Simulation summary

TASK predicts that the (11-20) surface of KGeVCl<sub>6</sub> (space group P312) (6.5-Å-thick slab) has a maximum site-projected spin moment of 2.028 μ_B. OFR2 predicts that CsKNaUCl<sub>6</sub> (space group F-43m) has a maximum site-projected spin moment of 2.856 μ_B. LDA predicts that Y<sub>2</sub>Co<sub>2</sub>In (space group P4/mbm) (remark: doubtful) has a maximum site-projected spin moment of 0.239 μ_B. mTASK predicts that a sheet of MnCr2O8 (space group P-3) (1 layer) has a maximum site-projected spin moment of 3.063 μ_B. HSE06 gives zircon-type YbVO<sub>4</sub> a maximum site-projected spin moment of 0.956 μ_B. PBEsol gives the (110) surface of CrRu<sub>5</sub>Al<sub>4</sub> (space group P4/mmm) (4.2-Å-thick slab) a maximum site-projected spin moment of 0.474 μ_B. PBEsol predicts that the (100) surface of Fr2MoOCl5 (space group I4mm) (3.6 Å film) has a maximum site-projected spin moment of 0.442 μ_B. HSE12 gives a (100) film of EuTiO3Cl (about 9 Å thick) a maximum site-projected spin moment of 5.928 μ_B. r2SCAN+D3(BJ)-ATM predicts that VP2O7 (space group P1) has a maximum site-projected spin moment of 0.769 μ_B. HSE06 gives rhombohedral LaMnO<sub>3</sub> a maximum site-projected spin moment of 3.676 μ_B. In experiments on LaMnO3 (orthorhombic, Pnma), the ordered moment is 3.7 μB (for Mn, 4.2 K). LDA predicts that RbFeSe2 (space group C2/c) has a maximum site-projected spin moment of 3.195 μ_B. When RbFeSe2 (C2/c) is measured, the ordered moment is 2.66 μB (powder, for Fe, neutron diffraction). HSE06 predicts that the F<sub>O</sub> defect (site 4 of 12) in BaPdI<sub>4</sub>O<sub>12</sub> (space group P1) (8.33% F doping) (remark: doubtful: the result may have an error that comes from the set-up or the analysis) has a maximum site-projected spin moment of 0.164 μ_B. HSE06 predicts that Rb<sub>2</sub>PuCl<sub>6</sub> (space group P-3m1) has a maximum site-projected spin moment of 3.961 μ_B. r2SCAN+rVV10 gives Fe2GeO5 (space group Cmcm) a maximum site-projected spin moment of 3.998 μ_B. HSE06 gives VHfTaO<sub>6</sub> (space group P4<sub>2</sub>nm) a maximum site-projected spin moment of 1.671 μ_B. HSE06 gives the (100) surface of ZrTiSn (space group I4/mmm) (4.0 Å film) (remark: doubtful) a maximum site-projected spin moment of 1.198 μ_B.